First-principles data

CsKCl2F2 (space group I4mm), neutral Cs vacancy, 30-atom cell by HISS => calculated largest Eg near the Fermi energy 5.339 eV, calculated energy gap between occupied and unoccupied states 0.000 eV, total spin moment per cell 1 μ_B, largest atomic spin magnetic moment 0.143 μ_B
NiPtCu12 (space group P-1) by r2SCAN => average distance between Pt and its 12 nearest neighbours 2.574 Å
CaCu2As2 (space group P4/nmm), (100) surface, 8.2 Å film by LDA => density of states within about 0.2 eV of the Fermi energy 0.518 states/eV per atom
Al₂Ni₃Co₃Nb₄ (space group Pm) by MACE-MPA-0 (machine-learned potential) => Debye characteristic temperature from elastic data 424.4 K
Sn2BiSb3Te8 (space group Cm), neutral Te interstitial, 42-atom cell, from the pure elements by BEEF-vdW (remark: doubtful: it includes the strain energy of another functional's geometry) => defect formation energy 1.96 eV
Sc2Se (space group P-3m1), neutral Sc vacancy, 27-atom cell by r²SCAN+SOC => density of states within about 0.4 eV of the Fermi energy 0.995 states/eV per atom
ZnSnCdO₃(010) surface (space group P2₁/m), 6.6 Å film by HSE06 => mean nearest-neighbour (NN) spacing 2.011 Å, vertical distance between the film's topmost and bottommost nuclei 4.200 Å, minimum interatomic distance 1.927 Å
AgRh₂Sr₆(101̄1) surface (space group P3̄1m), 9.5 Å film by HSE06 => E_vac − EF 2.46 eV
L12 zirconium trialuminide (space group Pm3̄m), vanadium atom occupying a zirconium lattice site, 1 in 8 by r²SCAN+SOC (remark: doubtful) => energy of substitution 1.69 eV
FrPbF3 (space group R3c), Ga substituting for Pb, 1 in 6 by r2SCAN => a-axis length 6.738 Å, c-axis length 16.50 Å, average distance from the dopant site to its 6 nearest neighbors 2.103 Å, relative variation of the volume per atom -4.595 %
Ca3NbVO8 (space group Cm) by r2SCAN => average distance between V and its 4 nearest neighbours 1.723 Å, average distance between Nb and its 4 nearest neighbours 1.840 Å
Ga₇N₃Sb₂As₂ (space group P1) by HSE06 => D_calc 6.002 g/cm3, mean nearest-neighbour (NN) spacing 2.170 Å, a-axis length 6.421 Å, unit-cell edge length b 6.450 Å, c-axis length 6.456 Å, average distance between As and its 4 nearest neighbours 2.460 Å
Hg2Ge2PAs3 (space group C2) by HSE06 => calculated energy gap between occupied and unoccupied states 0.039 eV
Pt₃RhV₂(110) surface (space group Pmm2), 6.6 Å film by HISS => E_vac − EF 5.11 eV
Nb₂Sr₃O₈ (space group R3̄m) by LDA (remark: doubtful: it includes the strain energy of another functional's geometry) => formation enthalpy -3.30 eV atom⁻¹
L12 Pt₃Cr by LDA => density of states within about 0.4 eV of the Fermi energy 1.120 states/eV per atom, spin polarization near EF 61.94 %, largest atomic spin magnetic moment 2.548 μ_B; vs expt.: ordered moment = 2.88 μB (for Cr, polarized neutron diffraction)
MnCs₂Cl₆(110) surface (space group Fm3̄m), 10.7 Å film by HSE06 => surface formation energy 0.10 J m⁻²
CoMn₂Ge (space group F4̄3m), chromium atom occupying a germanium lattice site (Cr_Ge), 1 in 8 by r2SCAN (remark: doubtful) => a-axis length 5.916 Å, average distance from the dopant site to its 8 nearest neighbors 2.580 Å, relative variation of the volume per atom -1.579 %
Ni3P, (001) film, about 10 Å thick, with Co for the outermost Ni by HSE06 => magnetization M 0.26 μ_B/atom
InAu₂Mg₄(101̄1) surface (space group R3̄m), 11.9 Å film by rev-vdW-DF2 => density of states within about 0.2 eV of the Fermi energy 0.435 states/eV per atom
ordered ZnSi₀.₅Ge₀.₅P₂ (space group I4̄) by HSE12s => mh* (harmonic average over directions) 0.306 m_0, shear modulus (VRH average) 56.60 GPa, E_Hill 140.1 GPa, highest Gamma-point phonon wavenumber of the calculated cell 487.9 cm⁻¹, mixing energy relative to ZnSiP₂ and ZnGeP₂ in the I4̄2d structure 0.291 meV/atom, VRH Poisson's ratio 0.237
ordered In₀.₇₅Ga₀.₂₅P (space group Pm3̄m) by BEEF-vdW (remark: doubtful: the cell and its end members may not have kept one structure) => mixing energy relative to InP and GaP in the Fm3̄m structure 31.41 meV/atom
Ag₃Rb₂CsP₂ (space group R3̄m) by TM => volume 28.0 Å3/atom
ScNi6Ge4 (space group P-6m2), Sn substituting for Ge (9-fold site), 1 in 12 by PET-MAD-S 1.6 (machine-learned potential) => energy of substitution 1.14 eV
CoBaGe (space group P4/nmm) by HSE06 => calculated electronic band gap 0.00 eV
GaCa₂Si(010) surface (space group Amm2), 6.6 Å film by r2SCAN => E_vac − EF 3.49 eV
GaPd(001) surface (space group P2₁3), 14.6 Å film by N12 => calculated electronic band gap 0.00 eV
CuCrSc₄C₄ (space group Cm) by PBEsol => formation enthalpy -0.35 eV atom⁻¹
BeCN₂(100) surface (space group I4̄m2), 5.9 Å film by LDA => calculated electronic band gap 4.13 eV
SrI₄ (space group P1̄), neutral iodine-site vacancy (V_I) (next to 1 I and 3 Sr), 30-atom cell, I-rich by r²SCAN+D4 (remark: doubtful: it includes the strain energy of another functional's geometry) => defect formation energy 1.98 eV
InAg₂ (space group Cmcm) by r²SCAN+SOC (remark: doubtful: it includes the strain energy of another functional's geometry) => formation enthalpy -0.05 eV atom⁻¹
Cr₂Ta₄C₃ (space group P3m1) by r²SCAN+SOC => density of states within about 0.4 eV of the Fermi energy 0.403 states/eV per atom